| Crystal | Space group | System | Theory | Result | observed |
|---|---|---|---|---|---|
| tetragonal LuOs2Si2 | No. 139 | - | DFT-PBEsol | a-axis length 4.101 Å; c 9.561 Å; mass density 12.63 g/cc; average nearest-neighbor distance 2.526 Å; closest atom–atom distance 2.374 Å | a = 4.12, c = 9.573 Å |
| rhombohedral Pb3Sn2SSe4 | No. 160 | P on the Se site (PSe) (site 1 of 4), 25% P-doped | DFT-r2SCAN | a-axis length 4.189 Å; c 52.83 Å; mean distance between the dopant and its 6 nearest neighbours 2.885 Å; relative change in mean atomic volume -4.931 % | - |
| rhombohedral Zn5S3Se2 | No. 160 | Ga on the Zn site (GaZn) (site 2 of 5), 20% Ga-doped | DFT-PBEsol | a-axis length 3.961 Å; c 46.95 Å; mean distance between the dopant and its 4 nearest neighbours 2.413 Å; relative change in mean atomic volume 3.823 % | - |
| monoclinic HfTiO4 | No. 12 | - | DFT-PBEsol | a-axis length 10.81 Å; cell parameter along the b axis 3.914 Å; c 7.688 Å; mass density 6.331 g/cc; average nearest-neighbor distance 1.944 Å; β angle of the conventional unit cell 110.6 degrees | HfTiO4 (Pbcn): density 7.21 g/cm³ |
| LiBC5 | Amm2 | - | DFT-PBE | a-axis length 3.859 Å; cell parameter along the b axis 7.639 Å; c 4.425 Å | - |
| hexagonal Sn3Si3N8 | No. 174 | In on the Si site (InSi), sublattice concentration 1/6 | DFT-r2SCAN | a-axis length 8.388 Å; c 3.203 Å; mean distance between the dopant and its 4 nearest neighbours 2.082 Å; relative change in mean atomic volume 4.553 % | - |
| triclinic Al5PAs2Sb2 | No. 1 | - | DFT-PBE | a-axis length 4.155 Å; cell parameter along the b axis 5.881 Å; c 11.00 Å | - |
| α-CuInSe2 | - | - | DFT-PBEsol | a-axis length 5.769 Å; c 11.58 Å | a = 5.78 Å (chalcopyrite, 300 K) |